As measured, SrCO3 (Pnma) has a volume of 12.95 Å³/atom (diffraction). With r²SCAN, we obtain for SrCO3 (strontium carbonate) (space group P63/m) a volume of 16.2 Å³/atom.
Calculations on AlBSF4 (space group P-1) with r²SCAN+rVV10 yield a volume of 14.5 Å³/atom.
With r²SCAN+rVV10, we obtain for Bi2Ga4O8(O2) (space group P21/c) a volume of 12.5 Å³/atom.
Calculations on W4Si3 (space group P4/nmm) with r²SCAN yield a volume of 14.3 Å³/atom.
Calculations on Cu2SnPS4F (space group P21/c) with r²SCAN+rVV10 yield a volume of 18.9 Å³/atom.
Calculations on LiMnP (space group P-62m) with r²SCAN yield a volume of 14.3 Å³/atom.
Calculations on Fe8Ti3O18 (space group C2/m) with r²SCAN+U yield a volume of 12.2 Å³/atom.
With HSEsol, we obtain for CsPaTe3 (space group Pm-3m) a volume of 40.1 Å³/atom.
With HSE, we obtain for Cd3MnFe4Ga4S16 (space group P1) a volume of 23.0 Å³/atom.
Calculations on NiV2O5 (space group C2/c) with r²SCAN+U yield a volume of 10.1 Å³/atom.
Calculations on MgScN (space group P4/nmm) with r²SCAN+rVV10 yield a volume of 14.6 Å³/atom.
With HSE, we obtain for NiFe2O4 (nickel ferrite) (space group Ima2) a volume of 10.4 Å³/atom.
With r²SCAN+U, we obtain for LaNiInRuO6 (space group Pc) a volume of 11.7 Å³/atom.
Calculations on Zr3O7 (space group P-1) with r²SCAN+rVV10 yield a volume of 12.2 Å³/atom.
Calculations on Ti2GeO5 (space group Pbca) with r²SCAN+U yield a volume of 12.0 Å³/atom.
Calculations on BaLaTaO5 (space group Pnma) (NM calculation) with r²SCAN yield a volume of 15.5 Å³/atom.
Calculations on Y2FeS5 (space group P21/c) with HSE06+D3 yield a volume of 19.5 Å³/atom.
With r²SCAN, we obtain for Ti6Cr6Ge5Sb (space group P-62m) a volume of 15.6 Å³/atom.
With r²SCAN+rVV10, we obtain for GeSe3S (space group P21) a volume of 27.7 Å³/atom.
With r²SCAN, we obtain for Be7B2C3 (space group R3m) a volume of 6.8 Å³/atom.
In experiments on VSi2 (P6422), the volume is 12.82 Å³/atom (diffraction). Calculations on C40 vanadium disilicide (NM calculation) with r²SCAN yield a volume of 12.5 Å³/atom.
With r²SCAN, we obtain for Hf2O3(CO3) (space group P321) a volume of 12.0 Å³/atom.
Experiment gives LiFeP2O7 (P21) a volume of 11.60 Å³/atom (diffraction). Calculations on LiFeP2O7 (space group P-1) with r²SCAN yield a volume of 11.4 Å³/atom.
Calculations on Ag4Se (space group P21/m) with r²SCAN+rVV10 yield a volume of 18.3 Å³/atom.
With r²SCAN, we obtain for Sr3RuO5 (space group Pcca) a volume of 14.6 Å³/atom.
Calculations on BiNbO3(O2) (space group P21/m) with r²SCAN+rVV10 yield a volume of 12.6 Å³/atom.
With r²SCAN+rVV10, we obtain for AgRuS3 (space group P21) (no spin) a volume of 16.7 Å³/atom.
Calculations on Ba2SnMo2N4 (space group P1) with r²SCAN yield a volume of 23.0 Å³/atom.
With r²SCAN+U+rVV10, we obtain for CuFeInO4 (space group P2/m) a volume of 11.6 Å³/atom.
Calculations on Sc4ZrN2 (space group Immm) with r²SCAN yield a volume of 17.0 Å³/atom.
Calculations on Ru2CuSn (space group P3) with r²SCAN yield a volume of 14.9 Å³/atom.
With r²SCAN, we obtain for RuNb2O6 (space group P21) a volume of 11.1 Å³/atom.